Computed values

With PW91, we obtain for monoclinic InAlO₃ (space group Cm) (remark: doubtful: it includes the strain energy of another functional's geometry) a formation energy from the elements of -2.17 eV atom⁻¹.

Calculations on monoclinic ordered CdW₀.₅Mo₀.₅O₄ (space group P2) with PBE+rVV10L (remark: doubtful) yield a reciprocal of the direction-averaged inverse hole effective mass of 1.735 m0.

Calculations on a 2D sheet of NiO₈Cl₂ (biaxial strain ε∥ = +0.5%) with MACE-MPA-0 (machine-learned potential) yield a strain energy of 0.148 meV per atom and a mean in-plane stress (σxx + σyy)/2 (negative in compression) of 0.258 N/m.

Calculations on trigonal Ti₃W₃Al₂C₄ (space group P-3m1) with rev-vdW-DF2 yield a theoretical band gap Eg of 0.00 eV.

Calculations on a 2D sheet of Sn₂BiPCl₂ with r2SCAN yield a conduction-band effective mass of 0.11 m0.

With TPSS, we obtain for trigonal CdZn₂S₃ (space group P3m1) (-2.4% axial strain in the [1-100] direction) a reciprocal of the direction-averaged inverse hole effective mass of 0.535 m0, a strain energy of 3.740 meV per atom and an axial stress under uniaxial loading (tensile positive) of -1.586 GPa.

With MACE-MPA-0 (machine-learned potential), we obtain for L12 Ni3Mn (space group Pm-3m) (-1% biaxial strain in the (111) plane) a strain energy of 2.974 meV per atom and an average in-plane normal stress (+ tensile, − compressive) of -4.262 GPa.

With SevenNet-l3i5 (machine-learned potential), we obtain for CoPtNi2Si4 (space group Pm) a volume per atom of 12.8 Å³/atom.

Calculations on CsCl-type ruthenium monoaluminide with LDA+SOC yield an electronic DOS in a window of about ±0.2 eV centered on the Fermi energy of 0.763 states/eV per atom and an average electron speed at the Fermi level of 5.640 10⁵ m/s.

With PBEsol, we obtain for MgZn (space group P-6m2) (+1.5% biaxial strain in the (0001) plane) a lowest zone-center optical phonon frequency (negative if imaginary) of 160.8 cm-1.

Calculations on trigonal Ga₅AlN₆ (space group P3m1) ((0001) biaxial strain, ε = -0.5%) with PET-OMat-S+D3(BJ) (machine-learned potential) yield a volume per atom of 11.2 Å³/atom.

Calculations on tetragonal Ba₂InVO₆ (space group P4/mmm) with rSCAN yield a theoretical band gap Eg of 0.00 eV.

Calculations on NaCl (common salt) with PET-OMat-S+D3(BJ) (machine-learned potential) yield a volume per atom of 21.7 Å³/atom. In the lab, it shows a volume of 21.99 Å³/atom (293 K, diffraction).

With PBE+D3(BJ), we obtain for hexagonal ordered InSe₀.₅S₀.₅ (space group P-6m2) ((0001) biaxial strain, ε = +1.6%) (remark: doubtful: the gap is so narrow that the bands may be inverted) a conduction-band effective mass of 0.07 m0.

Calculations on hexagonal caesium magnesium chloride (space group P6₃/mmc) (+1.5% axial strain in the [0001] direction) with PBEsol yield a reciprocal of the direction-averaged inverse hole effective mass of 2.314 m0.

Calculations on tetragonal Ba₂SnTiO₆ (space group P4/mmm) (+1% axial strain in the [100] direction) with PBE (remark: doubtful) yield a reciprocal of the direction-averaged inverse hole effective mass of 1.155 m0.